At the HSE06 hybrid DFT level, an AuPt2(110) slab (I4/mmm, No. 139) (7.9 Å thin film) shows a theoretical band gap of 0.00 eV. At the r2SCAN meta-GGA level, a FeTa5(110) slab (P4/mmm, No. 123) (6.7 Å thin film) (remark: doubtful: it includes the strain energy of another functional's geometry) shows a surface energy of 2.65 J/m2. According to TASK, a sheet of WMo2S5Te (remark: doubtful) has an ionization energy of 5.18 eV. At the HSE06 hybrid DFT level, the neutral Pd self-interstitial in ZnPd5Hf (P4/mmm, No. 123) (supercell of 28 atoms) shows a density of states within about 0.4 eV of the Fermi level of 0.314 states/eV per atom. At the HSE06 hybrid DFT level, a S-on-P substitution (site 4 of 8) in Al3Ga5P8 (Cm, No. 8) (1 out of 16) shows a theoretical widest gap near the Fermi level of 1.926 eV and a theoretical gap between filled and empty levels of 0.000 eV. At the HSE06+D3(BJ) level, a 2D sheet of GeP (R-3m, No. 166) (2 ML) shows an ionization energy of 5.60 eV. According to MS-PBEl, V3Te2 (I4/mmm, No. 139) (remark: doubtful: it includes the strain energy of another functional's geometry) has an energy of formation of -0.25 eV/atom. According to PBEsol+D3(BJ), InGeS3 (P-31m, No. 162) (remark: without LO-TO splitting) has a top optical phonon of 389 cm-1. According to DFT (PBEsol), Ti3Co2Al3 (P-62m) has a density of states within about 0.2 eV of the Fermi level of 0.499 states/eV per atom, a shear modulus (Hill average) of 79.68 GPa, a Young's modulus (Hill average) of 202.6 GPa, an elastic constant C11 of 261.9 GPa, an elastic constant C12 of 102.0 GPa and an elastic constant C13 of 96.50 GPa. According to r2SCAN meta-GGA, Sb substituting for Ge (site 2 of 5) in Sn5Ge5Si6 (Cm) (10% Sb) has a theoretical gap between filled and empty levels of 0.000 eV. At the SCAN level, CdKRbCsF5 (Imm2, No. 44) (remark: doubtful: it includes the strain energy of another functional's geometry) shows an energy of formation of -2.80 eV/atom. At the vdW-DF level, a neutral Al-on-Rh antisite in TiRh4Zn2Al (P4/mmm) (32-atom cell) shows a density of states within about 0.4 eV of the Fermi level of 0.299 states/eV per atom. At the r²SCAN+rVV10 level, a NiFe2Mn(11-20) slab (P3m1, No. 156) (7.3 Å thin film) shows a density of states within about 0.2 eV of the Fermi level of 0.755 states/eV per atom, a spin polarisation near the Fermi level of -57.02 % and a largest spin moment on one atom of 4.209 μB. According to DFT (PBEsol), a Cu-on-Co substitution in SnCoLa3 (Pm-3m, No. 221) (1 out of 8) has a mean distance from the doped site to its 6 nearest neighbours of 2.783 Å and a change in volume per atom of 1.745 %. At the SevenNet-l3i5 (machine-learned potential) level, a N-on-O substitution in IrO2 (Pa-3, No. 205) (1 out of 16) shows a substitution energy of 2.47 eV. At the DFT (PBEsol) level, a Cu2NiCo4(11-20) slab (R3m, No. 160) (3.7 Å thin film) shows a net moment of 1.14 μB/atom. At the HLE16 level, a Na-on-Ta substitution in B-Ta2O5 (1 out of 8) shows a theoretical gap between filled and empty levels of 1.025 eV. According to DFT-LDA, a HfCa2O4(100) slab (Pbam, No. 55) (11.4 Å thin film) has an ionization energy of 6.01 eV. According to HSE06 hybrid DFT, the (110) surface of La5SnTe4 (I4/m) (14.4 Å film) has a density of states within about 0.2 eV of the Fermi level of 0.462 states/eV per atom. According to DFT (PBEsol), Ti substituting for Sc (8-fold site) in Sc4PtZn2Ga (R-3m) (1 in 16) has a substitution energy of 0.63 eV. According to DFT (PBEsol), an Al4Cr3(100) slab (I4/mmm, No. 139) (6.0 Å thin film) has a surface energy of 2.34 J/m2. According to optB88-vdW, BaSrRu2O6 (Imm2) (remark: doubtful: it includes the strain energy of another functional's geometry) has an energy of formation of -2.17 eV/atom. At the HISS+SOC level, a CdCs2GeTe4(100) slab (I-42m, No. 121) (9.0 Å thin film) (remark: doubtful: it includes the strain energy of another functional's geometry) shows a surface energy of 0.16 J/m2. According to r2SCAN meta-GGA, Cu3Pt (P6_3/mmc, No. 194) has a volume of 12.5 Å³/atom. According to DFT (PBEsol), CoTa4Si (I422, No. 97) has an elastic constant C33 of 369.3 GPa, an elastic constant C44 of 108.1 GPa, a Poisson's ratio (Hill average) of 0.304, a longitudinal speed of sound in a polycrystal of 5.073 km/s, a transverse speed of sound in a polycrystal of 2.689 km/s and an elastic Debye temperature of 359.1 K. When CoTa4Si (P4/mcc) is measured, the Debye temperature is 346 K (polycrystal, calorimetric, heat capacity at 0.6-10 K). At the r2SCAN meta-GGA level, a vanadium-on-Co substitution in FeSi-type CoSi (1 out of 16) shows a lattice constant a of 4.413 Å, a mean distance from the doped site to its 13 nearest neighbours of 2.560 Å and a change in volume per atom of 2.077 %. According to MS2, a ScYN2(001) slab (I4_1/amd, No. 141) (11.6 Å thin film) (remark: doubtful: it includes the strain energy of another functional's geometry) has a surface energy of 1.21 J/m2. At the vdW-DF3-opt1 level, an In2Ta3Se6(10-11) slab (R32, No. 155) (10.1 Å thin film) shows a theoretical band gap of 0.00 eV. According to HSE06 hybrid DFT, a Cu2ThBa2S5(010) slab (C2/m, No. 12) (6.1 Å thin film) has a theoretical smallest direct gap of 1.415 eV. According to r2SCAN meta-GGA, a neutral V vacancy (6-fold site) in V11W2 (R-3m) (52-atom cell, W-rich) has a defect formation energy of 2.41 eV. According to vdW-DF-cx, a 2D sheet of Sn3Ti2S4Se6 (Cm, No. 8) (layer count 1) has a cleavage energy of 0.32 J/m2. At the r2SCAN meta-GGA level, an Ag2BaSb2(110) slab (P4/nmm, No. 129) (4.8 Å thin film) shows a density of states within about 0.2 eV of the Fermi level of 0.414 states/eV per atom.